Compound & Space group & Case & Method & Remark & Volume [Å³/atom] & observed \\
\hline
ZrAuIn & Cmcm & - & PET-OMAD-S (machine-learned potential) & - & 19.9 & - \\
Al2 Ga1 Ge1 La2 & P-6m2, No. 187 & under biaxial strain of +0.5% in the (0001) plane & DFT-r2SCAN & - & 24.3 & - \\
Hf1 N2 S1 Ti1 & I4mm, No. 107 & - & AM05 & - & 18.1 & - \\
Au4 Cd3 Ga1 Mg4 & P-43m, No. 215 & - & DFT-r2SCAN & - & 21.6 & - \\
B4 Ga1 N4 P1 & R3m, No. 160 & - & DFT-HSE06 & - & 8.0 & - \\
Ni1 Ta2 & Fmmm, No. 69 & - & DFT-PBEsol & - & 15.1 & Ni1 Ta2 (I4/mcm): volume = 15.69 Å³/atom (diffraction) \\
Y3 Zn2 & Cmmm, No. 65 & - & SOGGA & - & 24.3 & - \\
Gd1 O1 Se2 Te1 & P4/nmm, No. 129 & - & DFT-r2SCAN & - & 22.6 & - \\
Al1 Y1 & Pm-3m, No. 221 & - & r²SCAN+SOC & - & 23.4 & - \\
La1 Li2 Sc1 Te4 & P2/m, No. 10 & - & DFT-r2SCAN & - & 29.2 & - \\
Ge1 Mo2 Si1 Ti2 & P4mm, No. 99 & - & DFT-r2SCAN & - & 15.7 & - \\
GaAl2N3 & Imm2 & - & DFT-PBEsol & - & 10.8 & - \\
chalcopyrite cadmium tin arsenide & I-42d, No. 122 & - & DFT-r2SCAN & - & 28.4 & - \\
La1 Nb2 Ru3 & P4/mmm, No. 123 & - & SevenNet-0 (machine-learned potential) & - & 18.0 & - \\
HfAu3S4 & P-43m & - & PET-OMat-S (machine-learned potential) & - & 27.1 & - \\
B1 In1 N1 P1 & P3m1, No. 156 & at p = 7.5 GPa & PBEsol0 & - & 12.9 & - \\
Ca1 Cu2 O3 & Pmmn, No. 59 & - & DFT-HSE06 & - & 12.4 & - \\
Ca1 In1 O1 Sr2 & P4/mmm, No. 123 & - & DFT-HSE06 & - & 26.7 & - \\
La2 O4 Sr1 & C2/m, No. 12 & - & vdW-DF-C09 & - & 17.5 & - \\
Ga3AlAsP3 & Pmm2 & - & DFT-HSE06 & - & 21.0 & - \\
Bi1 Sc1 Se1 & I4/mmm, No. 139 & - & DFT-HSE06 & - & 24.7 & - \\
ordered Sn$_{0.5}$Ge$_{0.5}$ & P-6m2, No. 187 & - & WC & - & 28.4 & - \\
As2 Ba1 Cr1 Ni1 & I-4m2, No. 119 & under biaxial strain of +2.4% in the (100) plane & DFT-r2SCAN & doubtful & 21.8 & - \\
Co1 F6 W1 & R-3, No. 148 & - & DFT (LDA) & doubtful: it relaxed to a cell whose proportions differ from the given one's by over 8% & 11.3 & - \\
Al1 Au1 Ni2 & P4/mmm, No. 123 & - & DFT-HSE06 & - & 12.7 & - \\
ordered Mg$_{0.5}$Zn$_{0.5}$O & P-4m2, No. 115 & - & DFT-r2SCAN & - & 11.8 & - \\
In3Al2AsN2P2 & Cm & - & SG4 & - & 18.9 & - \\
F1 Na3 Te1 & Pm-3m, No. 221 & under biaxial strain of -1.6% in the (001) plane & DFT-PBEsol & - & 19.9 & - \\
C2 Fe2 La1 & I4/mmm, No. 139 & - & DFT-PBEsol & - & 12.0 & - \\
C1 N1 Sn2 Zr4 & P-3m1, No. 164 & - & DFT-HSE06 & - & 17.5 & - \\
Al5 N2 Sb3 & Imm2, No. 44 & - & HISS & - & 19.3 & - \\
Co1 Ir1 V1 & P6$_3$/mmc, No. 194 & - & DFT-HSE06 & - & 12.1 & - \\